With CAM-B3LYP, we obtain for S substituting for O in Ba3SnO (Imma) (1 in 6) a computed largest energy gap near the Fermi level of 2.270 eV and a computed highest occupied to lowest unoccupied eigenvalue gap of 2.270 eV.
With TASK, we obtain for a neutral Ga vacancy (site 4 of 4) in Ga4AlBP6 (P3m1) (48-atom cell) a computed largest energy gap near the Fermi level of 0.542 eV and a computed highest occupied to lowest unoccupied eigenvalue gap of 0.000 eV.
With HSE06 hybrid DFT, we obtain for a Mg-on-Bi substitution (Mg_Bi) in Bi₂OS₂ (Ibam) (1 in 12) a computed largest energy gap near the Fermi level of 1.692 eV and a computed highest occupied to lowest unoccupied eigenvalue gap of 0.000 eV. As measured, Bi2OS2 (P4/nmm) has an optical gap of 0.99 eV (from a Tauc plot that assumes a direct transition, at an unstated temperature, by diffuse reflectance, on a powder).
With HSE06 hybrid DFT, we obtain for Ta₂RuNiSi₂ (R3m) a computed largest energy gap near the Fermi level of 1.268 eV and a computed highest occupied to lowest unoccupied eigenvalue gap of 1.268 eV.
Calculations on Ca₃PBr₃ (Pm3̄m) with DSH yield a computed largest energy gap near the Fermi level of 3.358 eV and a computed highest occupied to lowest unoccupied eigenvalue gap of 3.358 eV.
With HSE06 hybrid DFT, we obtain for a neutral Li-on-Fe antisite in LiAc2FeO6 (Fm-3m) (40-atom cell) (remark: not the ground state; doubtful) a computed largest energy gap near the Fermi level of 0.928 eV.
With HSE06 hybrid DFT, we obtain for Be substituting for In in wolframite-type InVO4 (P2/c) (1 in 4) (remark: doubtful) a computed largest energy gap near the Fermi level of 1.976 eV.
Calculations on MgH₄O₂Br₂ (C2/m) with HSE06 hybrid DFT yield a computed largest energy gap near the Fermi level of 5.858 eV and a computed highest occupied to lowest unoccupied eigenvalue gap of 5.858 eV.
With HSE06 hybrid DFT, we obtain for Al₁₃Ge₂P₁₀Sb₅ (P1) (middle pair) a computed largest energy gap near the Fermi level of 0.686 eV and a computed highest occupied to lowest unoccupied eigenvalue gap of 0.374 eV.
With HSE12, we obtain for a Zr-on-Mg substitution (Zr_Mg) (3-fold site) in low-pressure Mg₃BN₃ (1 in 18) (remark: doubtful: the moment doesn't fit the electron count, so bands are partly filled on this k-mesh) a computed largest energy gap near the Fermi level of 1.682 eV, a computed highest occupied to lowest unoccupied eigenvalue gap of 0.000 eV, a total spin magnetic moment of the cell of 1 μB and a largest local spin magnetic moment μ_spin of 0.332 μB.
Calculations on H substituting for O (5-fold site) in Ba2LaNbO6 (C2/m) (1 in 24) with HSE06 hybrid DFT yield a computed largest energy gap near the Fermi level of 4.533 eV and a computed highest occupied to lowest unoccupied eigenvalue gap of 0.000 eV.
Calculations on Ra substituting for K in K2AgCuTe2 (P-6m2) (1 in 8) with HSE06 hybrid DFT yield a computed largest energy gap near the Fermi level of 1.156 eV and a computed highest occupied to lowest unoccupied eigenvalue gap of 0.000 eV.
Calculations on Sn3Ge2Si7 (P3m1) with HISS yield a computed largest energy gap near the Fermi level of 0.960 eV and a computed highest occupied to lowest unoccupied eigenvalue gap of 0.960 eV.
With sX-LDA, we obtain for a neutral Ge-on-Sn antisite (Ge_Sn) (site 2 of 2) in ordered Sn₀.₅Ge₀.₅Te (Pm) (32-atom cell) a computed largest energy gap near the Fermi level of 0.317 eV and a computed highest occupied to lowest unoccupied eigenvalue gap of 0.317 eV.
With evGW@r2SCAN, we obtain for a neutral missing W atom (v_W) in SrW₂O₆ (C2/m) (27-atom cell) a computed largest energy gap near the Fermi level of 6.438 eV and a computed highest occupied to lowest unoccupied eigenvalue gap of 6.438 eV.
With r2SCAN meta-GGA, we obtain for a Ni-on-Si substitution (Ni_Si) in Mg₂SiO₄ (Cmc2₁) (1 in 6) (remark: doubtful: the cell isn't fully relaxed) a computed largest energy gap near the Fermi level of 3.811 eV and a computed highest occupied to lowest unoccupied eigenvalue gap of 1.164 eV. In the lab, undoped Mg2SiO4 (forsterite, olivine, Pnma) shows a band gap of 8.8 eV (approximate).
Calculations on a Bi-on-Cd substitution (Bi_Cd) in Cd₂MnSbO₆ (C2/m) (1 in 8) with DD-RSH-CAM (remark: not the ground state; doubtful) yield a computed largest energy gap near the Fermi level of 1.349 eV.
Calculations on a Mn-on-Sn substitution (Mn_Sn) in pyrite-type SnO₂ (1 in 16) with DFT-LDA yield a computed largest energy gap near the Fermi level of 0.942 eV and a computed highest occupied to lowest unoccupied eigenvalue gap of 0.942 eV. Experiment gives undoped SnO2 (rutile, P42/mnm) a band gap of 3.6 eV (direct, low temperature).
With DD-RSH-CAM, we obtain for As substituting for S (site 2 of 5) in KB3S5 (P1) (1 in 20) a computed largest energy gap near the Fermi level of 2.668 eV, a computed highest occupied to lowest unoccupied eigenvalue gap of 2.668 eV, a total spin magnetic moment of the cell of 1 μB and a largest local spin magnetic moment μ_spin of 0.389 μB.
With HSE06 hybrid DFT, we obtain for Zn substituting for In (site 3 of 4) in ScIn4AlN6 (P3m1) (1 in 16) a computed largest energy gap near the Fermi level of 1.447 eV and a computed highest occupied to lowest unoccupied eigenvalue gap of 0.000 eV.
Calculations on Y substituting for Ag in AgBC4N4 (P-43m) (1 in 4) with r2SCAN meta-GGA yield a computed largest energy gap near the Fermi level of 3.352 eV and a computed highest occupied to lowest unoccupied eigenvalue gap of 0.470 eV.
With HSE06 hybrid DFT, we obtain for YAgS₂ (P4̄2₁m) a computed largest energy gap near the Fermi level of 2.227 eV and a computed highest occupied to lowest unoccupied eigenvalue gap of 2.227 eV.
With PBE0-1/3, we obtain for Pb2Sn4Se5Te (P3m1) a computed largest energy gap near the Fermi level of 1.337 eV and a computed highest occupied to lowest unoccupied eigenvalue gap of 1.337 eV.
Calculations on ordered WS₀.₂₅Te₁.₇₅ (Pm) with HSE06 hybrid DFT yield a computed largest energy gap near the Fermi level of 1.037 eV and a computed highest occupied to lowest unoccupied eigenvalue gap of 1.037 eV.